First-principles data

At the DFT (PBEsol) level, ZrSi (space group Fm-3m, No. 225) (remark: without LO-TO splitting) shows an ω_max(Γ) of 362 cm-1. According to DFT-LDA, MgCd2ZnSe4 (space group P-42m, No. 111) (remark: without LO-TO splitting) has an ω_max(Γ) of 299 cm-1. At the DFT (PBEsol) level, K3MgCuBiO6 (space group C2, No. 5) (remark: without LO-TO splitting) shows an ω_max(Γ) of 529 cm-1. According to r2SCAN meta-GGA, HgCd3SeTe3 (space group P3m1) (remark: without LO-TO splitting) has an ω_max(Γ) of 180 cm-1. At the DFT (PBEsol) level, Ga2PN (space group P4/mmm, No. 123) (+1.2% (001) biaxial strain) (remark: without LO-TO splitting) shows an ω_max(Γ) of 406 cm-1. At the HISS+SOC level, WO3 (space group Pm-3m) (+4.5% shear strain between [001] and [110]) (remark: without LO-TO splitting) shows an ω_max(Γ) of 631 cm-1. According to DFT (PBEsol), Co2PdSn4 (space group R-3m, No. 166) (remark: without LO-TO splitting) has an ω_max(Γ) of 216 cm-1. At the SevenNet-0 (machine-learned potential) level, Ta6O (space group C2/m, No. 12) (remark: without LO-TO splitting) shows an ω_max(Γ) of 343 cm-1. At the DFT (PBEsol) level, ReAlPb (space group P4/nmm, No. 129) (remark: without LO-TO splitting) shows an ω_max(Γ) of 356 cm-1. At the DFT (PBEsol) level, Ba2IrO4 (space group I4/mmm, No. 139) ((110) biaxial strain, ε_∥ = +1%, ε_⊥ = 0) (remark: without LO-TO splitting) shows an ω_max(Γ) of 570 cm-1. According to EAM (force field), PtAg3 (space group P63/mmc, No. 194) (remark: without LO-TO splitting) has an ω_max(Γ) of 199 cm-1. At the r2SCAN meta-GGA level, VRuP (space group F-43m) (on the lattice of VRuAs) (remark: without LO-TO splitting) shows an ω_max(Γ) of 274 cm-1. At the DFT (PBEsol) level, ScSnO2 (space group R-3m, No. 166) (remark: without LO-TO splitting) shows an ω_max(Γ) of 574 cm-1. According to HSE12s, WGa2 (space group Cmcm, No. 63) (remark: without LO-TO splitting) has an ω_max(Γ) of 282 cm-1. According to DFT (PBEsol), cubic CdF2 (uniaxially strained by -2.25% along [111]) (remark: without LO-TO splitting) has an ω_max(Γ) of 307 cm-1. Measurements on unstrained CdF2 (Fm-3m) find a highest zone-centre phonon of 315 cm⁻¹ (300 K, Raman scattering). According to HSE06 hybrid DFT, NiCo2Al3 (space group P4/mmm) (remark: without LO-TO splitting) has an ω_max(Γ) of 416 cm-1. According to DFT (PBEsol), SnSi4C5 (space group P3m1, No. 156) (remark: without LO-TO splitting) has an ω_max(Γ) of 917 cm-1. According to AM05, MgO2 (space group Pa-3, No. 205) (remark: without LO-TO splitting) has an ω_max(Γ) of 914 cm-1. At the HSE06 hybrid DFT level, LaAuZnGa2 (space group I-4m2, No. 119) (keeping the LaCuZnGa2 lattice) (remark: without LO-TO splitting) shows an ω_max(Γ) of 255 cm-1. According to rigid-ion Morse (force field), Sr2SiO4 (space group I4/mmm, No. 139) (remark: without LO-TO splitting) has an ω_max(Γ) of 798 cm-1. According to r2SCAN meta-GGA, MgYAu2Cd2 (space group P-3m1) (+0.5% biaxial strain in the (0001) plane) (remark: without LO-TO splitting) has an ω_max(Γ) of 230 cm-1. At the DFT (PBEsol) level, Ta2Ni4Al3Ga3 (space group I4/mmm, No. 139) (remark: without LO-TO splitting) shows an ω_max(Γ) of 329 cm-1. According to DFT (PBEsol), LaCu4In (space group F-43m, No. 216) (remark: without LO-TO splitting) has an ω_max(Γ) of 228 cm-1. At the r²SCAN+rVV10 level, MnCuSe2 (space group P-4m2, No. 115) (remark: without LO-TO splitting) shows an ω_max(Γ) of 261 cm-1. At the PET-OMAD-S (machine-learned potential) level, Bi2O2Se (space group I4/mmm) (remark: without LO-TO splitting) shows an ω_max(Γ) of 409 cm-1. According to HSE06 hybrid DFT, Mo4W5 (space group P-3m1) (remark: without LO-TO splitting) has an ω_max(Γ) of 262 cm-1. According to DFT (PBEsol), Ag2Na3H5 (space group C2/m, No. 12) (keeping the K2Na3H5 lattice) (remark: without LO-TO splitting) has an ω_max(Γ) of 1276 cm-1. At the HSE06 hybrid DFT level, Ga2Al3As5 (space group Cm) (-2.4% uniaxial strain along [100], other dimensions held) (remark: without LO-TO splitting) shows an ω_max(Γ) of 385 cm-1. According to r2SCAN meta-GGA, Ba2In2O5 (space group C2/m, No. 12) (remark: without LO-TO splitting) has an ω_max(Γ) of 586 cm-1. According to PET-OMAD-S (machine-learned potential), LuAu4 (space group I4/mmm, No. 139) (keeping the LaAu4 lattice) (remark: without LO-TO splitting) has an ω_max(Γ) of 165 cm-1. At the HSE06 hybrid DFT level, LaPdSb (space group F-43m, No. 216) (remark: without LO-TO splitting) shows an ω_max(Γ) of 146 cm-1. At the DFT (PBEsol) level, Ti2MoIr (space group Fm-3m, No. 225) (remark: without LO-TO splitting) shows an ω_max(Γ) of 280 cm-1.